compound & symmetry & system & functional & remark & result & measured \\
\hline
RaMgPH & P3m1 & biaxially strained by -1% in the (0001) plane & rVV10+SOC & - & energy relative to the unstrained cell 1.477 meV/atom; mean in-plane stress, positive in tension -1.067 GPa & - \\
LaMn2Ge2N & Cmmm & +1% biaxial strain in the (001) plane & DFT-HSE06 & doubtful: this method may have relaxed the cell to another structure than the given one & net magnetic moment 0.11 μB per atom & - \\
Pb7ZnTe8 & Pmmm & - & DFT-r2SCAN & - & hole mass (harmonic mean over directions) 0.107 m_e & - \\
CuHg₂InSe₄ & Cm & - & MACE-MPA-0 (machine-learned potential) & - & formation energy -0.31 eV per atom & - \\
YRh2GaBC & Fmm2 & - & DFT-r2SCAN & - & density 7.390 g/cm³; mean distance to the nearest neighbour 1.995 Å; mean distance from B to its nearest neighbour 1.522 Å; mean distance from Ga to its nearest neighbour 1.892 Å & - \\
Ba₃Ca₃Bi₂SbH₃ & R32 & at 8 gigapascals & DFT-HSE06 & - & change in volume -16.23 % & - \\
Ta₂CSn & R3̄m & - & DFT-r2SCAN & - & formation energy -0.36 eV per atom & - \\
YAu₂Mg₂ & I4/mmm & using the YAu₂Al₂ cell parameters & DFT-r2SCAN & - & resistivity from phonons at 300 K (in the basal plane) 16.71 μΩ cm; resistivity from phonons at 300 K (along c) 18.53 μΩ cm; electron-phonon coupling constant λ 0.564; electrons' mean free path at 300 K 6.001 nm & - \\
In₄SnO₈ & C2/m & uniaxial strain ε = -2.4% along [001] & DFT-PBEsol & - & lowest optical phonon at the zone centre (negative if imaginary) 60.23 cm⁻¹ & - \\
Ag₅Al & P4/mmm & at 6 gigapascals & DFT-PBEsol & without LO-TO splitting & highest zone-center phonon frequency 278 cm⁻¹ & - \\
calcium fluoride & Fm3̄m & +3% equibiaxial strain in (110), other strain components zero & DFT (LDA) & - & calculated band gap 6.65 eV & unstrained CaF2 (Fm-3m): band gap = 12.0 eV \\
Li₃AlP₂ & Ibam & - & DFT-r2SCAN & - & hole mass (harmonic mean over directions) 0.473 m_e & - \\
V₃Se₂ & I4/mmm & - & rVV10 & - & volume 17.1 Å³ per atom & - \\
In₅N₃As₂ & R3̄m & - & DFT-HSE06 & - & density of states within about 0.2 eV of the Fermi level 0.229 states/eV per atom & - \\
magnesium orthogermanate & Fddd & - & DFT-PBEsol & - & volume 11.1 Å³ per atom & Mg2GeO4 (Fd-3m): volume = 10.01 Å³/atom (diffraction) \\
MgRuNiAl & F4̄3m & - & DFT-PBEsol & - & lowest optical phonon at the zone centre (negative if imaginary) 196.3 cm⁻¹; electron-phonon coupling constant λ 0.122; electrons' mean free path at 300 K 22.67 nm & - \\
WPt₃Zn₂ & P4/mmm & - & DFT-r2SCAN & - & lowest optical phonon at the zone centre (negative if imaginary) 50.66 cm⁻¹ & - \\
Be₃ZnS₃Se & R3m & - & r2SCAN+SOC & - & calculated band gap 1.89 eV & - \\
Hf₂Zr₃VN₆ & P6̄2m & - & DFT-r2SCAN & - & net magnetic moment 0.07 μB per atom & - \\
zincblende gallium antimonide & - & at 3 gigapascals & DFT-PBEsol & - & Poisson's ratio (Hill average) 0.287; longitudinal speed of sound in a polycrystal 4.344 km/s; transverse speed of sound in a polycrystal 2.373 km/s; elastic Debye temperature 262.2 K & GaSb (F-43m) at ambient pressure: Poisson's ratio = 0.248 (isotropic average of measured elastic constants), longitudinal speed of sound = 4.3 km/s, transverse speed of sound = 2.52 km/s, Debye temperature = 269 K \\
Sn2Ge2Te3Se5 & P1 & - & PET-MAD-S 1.6 (machine-learned potential) & - & bulk modulus 22 GPa & - \\
Ti₂Cr & Cmcm & at 2 gigapascals & DFT-r2SCAN & - & volume 14.8 Å³ per atom & - \\
wurtzite cadmium selenide & - & uniaxial strain ε = -1.5% along [112̄0] & DFT-PBEsol & - & energy relative to the unstrained cell 0.906 meV/atom; uniaxial stress, positive in tension -0.642 GPa & - \\
ordered CaIn₁.₅Ga₀.₅Te₄ & Pm & - & DFT-PBEsol & - & volume 32.2 Å³ per atom & - \\
LiBaInSb₂ & I4̄m2 & - & DFT-r2SCAN & - & volume 30.3 Å³ per atom & - \\
Y3AgAl3Si2 & P-62m & - & HSEsol & - & calculated band gap 0.00 eV & - \\
BaGeO & R3̄m & - & HSE12s & - & calculated band gap 0.00 eV & - \\
Sc₂MnIr₂Sn & P3̄m1 & - & DFT-HSE06 & - & bulk modulus 143 GPa & - \\
InZn₂ & I4/mmm & - & DFT-r2SCAN & - & formation energy 0.12 eV per atom & - \\
MgCd2BeTe4 & Pm & - & PET-MAD-S 1.6 (machine-learned potential) & - & shear modulus (Hill average) 15.95 GPa; Young's modulus (Hill average) 42.30 GPa; Poisson's ratio (Hill average) 0.326; longitudinal speed of sound in a polycrystal 3.483 km/s; transverse speed of sound in a polycrystal 1.771 km/s; elastic Debye temperature 187.4 K & - \\
TiHfCN & P4mm & - & DFT-PBEsol & - & formation energy -1.42 eV per atom & - \\
MgAg₂GeS₄ & I4̄2m & - & GW (G0W0 from r2SCAN) & - & calculated band gap 2.17 eV & - \\